Within hybrid DFT (HSE06), 3R-CuYO₂ (biaxially strained by +1% in the (0001) plane) is found to have a theoretical band gap of 3.95 eV. In the lab, unstrained CuYO2 (phase not stated) shows an optical gap of 3.5 eV.
Pd₃Mg (Pmmn) (pressure: 12 GPa) was studied in LAK, where its theoretical band gap equals 0.00 eV.
GeP (R-3m) (using the SiP cell parameters) was studied in MGGAC, where its theoretical band gap equals 0.35 eV. When unstrained GeP (C2/m) is measured, the band gap is 0.9 eV.
CuKRb₂Cs₂Sb₂ (R-3m) (biaxially strained by -1% in the (10-10) plane) was studied in hybrid DFT (HSE06), where its theoretical band gap equals 1.37 eV.